Calculated properties

| formula | symmetry | system | experiment | functional | result |
|---|---|---|---|---|---|
| Bi14WO24 | P1 | (-111) surface | - | r2SCAN meta-GGA | surface formation energy 0.2 J/m2 |
| In2MnF6 | #2 | - | - | r2SCAN+rVV10 with independent particles and HSE06's gap | Abbe number V_d 26.3; polarization anisotropy of the absorption onset 0.53 eV; high-frequency dielectric constant ε_∞ in the independent-particle approximation 2.97; α(589 nm) 0.00 per μm |
| Rh3CaGe7(11-23) surface | #167 | - | - | r2SCAN+rVV10 | surface formation energy 1.3 J/m2 |
| Bi10Ra8O27 | #148 | - | - | r2SCAN meta-GGA | calculated band gap 0.0 eV |
| NbNaO2 | #194 | - | - | r2SCAN meta-GGA | net magnetization 0.0 μB per atom |
| TlCu2Se2 | I4/mmm | - | - | r2SCAN+rVV10, with independent particles | extinction coefficient κ of the film at a wavelength of 365 nm 1.70; Re(ñ) of the film at 365 nm 3.32 |
| AlAgTe2 | #122 | - | - | a photodiode's simulation (drift-diffusion, with HSE06's gap and AMSET on r2SCAN's bands) | bandwidth-efficiency product 0.00 GHz; QE (λ = 780 nm) 0.00 % |
| Ag3PTe2S2 | #31 | - | - | r2SCAN meta-GGA | E_f -0.1 eV per atom |
| Na4Cu3FeO8 | R-3m | - | - | r2SCAN+U | phonon mean free path at 50% cumulative lattice thermal conductivity at room temperature (BTE, r2SCAN+U) 29.0 nm; r2SCAN+U BTE 4ph share of heat-carrying phonon scattering at room temperature 5.3 % |
| AlSc3O | #221 | - | - | PBEsol with the coupling to phonons | linear specific heat coefficient 9.89 mJ/(mol K²) |
| Ag2InAlO4 | P-3m1 | - | - | phonons at Γ and the response to a field (r2SCAN) | static dielectric constant used in AMSET 9.8; effective polar optical phonon energy ħω_po 63 meV |
| Ga2Mg2BaN4 | #83 | - | - | HSE06 hybrid DFT | average volume per atom 13 Å³ per atom |
| ZnMg2S3 | #36 | temperature: 600, bands: hse06, carriers: holes, doping: 19 | - | perturbation theory (r2SCAN) | electronic contribution to the dielectric constant as entered in AMSET 4.2 |
| AlYO3 | #62 | - | AlYO3 (P63/mmc): volume = 12.34 Å³/atom (diffraction) | HSE06 hybrid DFT | average volume per atom 10 Å³ per atom |
| Cr2Mo(311) surface | #227 | without spin polarization | - | r2SCAN+rVV10 | surface formation energy 3.6 J/m2 |
| Nb5Si3 | #140 | - | - | r2SCAN meta-GGA | principal plasma energy ratio ħω_p,mid/ħω_p,max 0.95; solar absorption efficiency of a flat surface 43 %; daylight transmittance at a film thickness of 10 nm 24.8 %; plasmonic quality factor −ε_1/ε_2 at 555 nm 0.00; power reflection coefficient at 555 nm 50 %; reflectance contrast between polarisations at 555 nm 0 points |
| Ti2Si(312) surface | #140 | - | - | DFT (PBEsol) | surface formation energy 2.4 J/m2 |
| Pd4GeSb(013) surface | #62 | - | - | r2SCAN meta-GGA | work function Φ 4.6 eV |
| GaCoMn | #107 | without spin polarization | - | r2SCAN meta-GGA | average volume per atom 11 Å³ per atom |
| Ga3K | #119 | - | - | DD-RSH-CAM with spin-orbit coupling | calculated difference between the lowest direct and fundamental band gaps (E_dir − E_g) in DD-RSH-CAM 0.12 eV |
| Nb2Hf3B6 | #65 | - | - | anisotropic Eliashberg theory in r2SCAN | Tc within anisotropic Migdal-Eliashberg theory at the r2SCAN level 0.0 K |
| Sc5P4S | #87 | - | - | r2SCAN meta-GGA | line resistivity at 8 nm linewidth and 300 K (square cross-section, r2SCAN) 31.5 uOhm cm |
| GeSbSe | #52 | - | - | a photodiode's simulation (drift-diffusion, with HSE06's gap and AMSET on r2SCAN's bands) | saturation photocurrent density 195.4 A/cm²; QE (λ = 355 nm) 100 % |
| Zn2GeSe4 | #121 | - | - | ensemble Monte Carlo (on r2SCAN's valleys corrected by HSE06) | electron drift velocity at 100 kV/cm 0.44 10⁷ cm/s |
| Bi2La2Ca3SrO12 | #1 | - | - | r2SCANh, of the electrons alone, at long wavelengths | birefringence 0.033; index of refraction 1.988 |
| In2AgAsTe2(010) surface | #9 | - | - | r2SCAN+rVV10 | surface formation energy 0.4 J/m2 |
| Ag2Pt3 | #166 | - | - | r2SCAN+rVV10 | average volume per atom 16 Å³ per atom |
| NbIr2 | I41/amd | (114) surface | - | r2SCAN meta-GGA | work function Φ 4.7 eV |
| AlScO3 perovskite | - | - | bulk modulus = 218 GPa (orthorhombic perovskite, 298 K) | r2SCAN+rVV10 | bulk modulus 233 GPa |
| MoTaN | #129 | - | - | the Boltzmann equation for a metal (r2SCAN, scaled by Ziman's formula, with PBEsol's spin-orbit correction) | ρ_ph(77 K) from Ziman's formula (r2SCAN, with any SOC correction) 1.73 uOhm cm |
| V6O13 | #69 | - | - | r2SCAN meta-GGA | modulus of rigidity (G) 69 GPa; Young's modulus of elasticity 184 GPa |
| NiLa2Sb | #62 | - | - | r2SCAN meta-GGA | modulus of rigidity (G) 30 GPa; Young's modulus of elasticity 76 GPa |